Computed values

* LiCaH3 (I4/mcm): DFT-r2SCAN mean atomic volume 9.6 Å³ per atom
* Li3OI (Pm-3m): DFT-r2SCAN heat of formation -1.62 eV/atom
* ThTa8Ru (P4/nmm), no spin: DFT-r2SCAN mean atomic volume 19.0 Å³ per atom
* Al₂Ga₇ScO₁₅ (R3̄): DFT-HSE06 calculated direct gap E_g^dir 5.34 eV, calculated E_g^SOC 5.25 eV
* BaTa2O6 (Amm2): DFT-r2SCAN density ρ 7.46 g/cm³, signed distance to the hull of all other phases (positive above) 25 meV per atom, cohesive energy 7.12 eV/atom [lab value: BaTa2O6 (hexagonal, P6/mmm): density = 7.65 g/cm³ (experimental density)]
* stolzite (PWO): DFT-HSE06 calculated direct gap E_g^dir 4.44 eV [lab value: optical gap = 3.8 eV (Urbach fit of room-temperature absorption edge)]
* CuGaSe₂–40% CuGaS₂ solid solution with 10^20.55 cm⁻³ Zn doping, grown at 950 °C (Cu share 1, anion share 1): VASP (PBEsol) E_A − E_V 0.0585 eV, dopant supersaturation -0.280 eV
* scandium oxyiodide (R3̄m): HSE06+D3 calculated bandgap 2.17 eV
* Cu–0.102 at.% Ag alloy (80 nm grain size, Σ5(310) GBs): PBE activation and segregation energies in a Korhonen-type stress, solute and void model log₁₀ of the lifetime τ in hours 2.67
* Pt₇Y₆Ca₄Si₃ (Amm2): r2SCAN+rVV10 magnetization M 0.00 Bohr magnetons per atom
* Ni₄MnAs₂ (P4̄2₁m): DFT-r2SCAN density ρ 8.03 g/cm³, signed distance to the hull of all other phases (positive above) 61 meV per atom, cohesive energy 4.18 eV/atom, DOS(E_F) 0.49 per eV per atom
* YRh2Ge2 (I4/mmm), (001) surface: RPBE RPBE ΔE_ads(*C) 3.09 eV, ΔE_CH₃* (RPBE) 0.63 eV, RPBE adsorption energy difference ΔE_C − ΔE_CH₃ 2.45 eV
* L21 InAu₂Lu, (110)-oriented surface: DFT-r2SCAN surface energy per unit area 1.05 J/m^2
* Ge, doped with 10^20.2 cm⁻³ Al, grown at 690 °C: HSE (25% exact exchange in Si, 33% in Ge) defect energies with mass action log₁₀ of the free-hole density n_h in cm⁻³ 20.20, dopant supersaturation -0.155 eV
* ThNi3Al2 (Cmmm), (110) surface, no spin: r2SCAN+rVV10 surface energy per unit area 1.85 J/m^2
* Ca3Cu2P2S (P63/mmc): r2SCAN+rVV10 calculated direct gap E_g^dir 1.07 eV
* 3R-molybdenum disulphide (R3m): r2SCAN+D4 calculated direct gap E_g^dir 1.78 eV
* Sn₃CuRu₂Nb₃ (Cc): DFT-r2SCAN shear modulus 66 GPa, Young's modulus 174 GPa
* Ru₅V₂TiGe₂ (R3̄m), (0001)-oriented surface: DFT-r2SCAN ΔE_N* (r2SCAN) -1.52 eV
* palladium selenate (C2/c): DFT-r2SCAN heat of formation -0.55 eV/atom
* Be₂PoTe (P3m1), gap: HSE06, wavelength: 589, thickness: 500: r2SCAN+rVV10 with independent particles and HSE06's gap electronic contribution to the relative permittivity at the independent-particle level 7.43
* GaInP₂/GaInAs₂ (cation first, ε = +0% in GaInAs₂): DFT-PBEsol absolute barrier strain 3.81 %
* Ba₃Sb₂O₃ (P6₃mc): DFT-r2SCAN magnetization M 0.00 Bohr magnetons per atom
* GeIrS (Pca2₁): r2SCAN+rVV10 heat of formation -0.37 eV/atom